Simulation summary

Task: estimate the PET-OMat-S (machine-learned potential) result for Al3P2As [No. 21] (external pressure of 4.5 GPa).
Answer: volume per atom 21 A^3/atom

In the lab, MgMoO4 (C2/m) shows a volume of 13.23 Å³/atom (293 K, diffraction).
Task: estimate the optB86b-vdW result for wolframite-type MgMoO4.
Answer: volume per atom 11 A^3/atom

As measured, unstrained Sn (Fd-3m) has a volume of 34.19 Å³/atom (diffraction).
Q: What does r2SCAN+D3(BJ) give for α-Sn ((001) in-plane biaxial strain of +1.5%)?
A: The volume per atom is 35 A^3/atom.

Task: estimate the r2SCAN+rVV10+SOC result for AlSiTe3 [P-31m].
Answer: volume per atom 29 A^3/atom

Task: estimate the r²SCAN result for Ba2O [No. 129].
Answer: volume per atom 42 A^3/atom

Q: What does HISS give for Ag4SiGeS6 [No. 8]?
A: The volume per atom is 22 A^3/atom.

In experiments on HfPtSi (Pnma), the volume is 15.91 Å³/atom (diffraction).
Q: What does PET-OMAD-S (machine-learned potential) give for HfPtSi [No. 216]?
A: The volume per atom is 18 A^3/atom.

Q: What does PBEsol give for BaIrGeO6 [No. 149] (remark: not the ground state; doubtful)?
A: The volume per atom is 14 A^3/atom.

Task: estimate the r²SCAN result for MgCdZn2Se3S [No. 8].
Answer: volume per atom 24 A^3/atom

Q: What does HSE06 give for BaAgAl [P4/nmm]?
A: The volume per atom is 30 A^3/atom.

Q: What does PBEsol give for Sr2CuGa3 [No. 187]?
A: The volume per atom is 24 A^3/atom.

Q: What does r²SCAN give for Ni5Ag [P4/mmm]?
A: The volume per atom is 12 A^3/atom.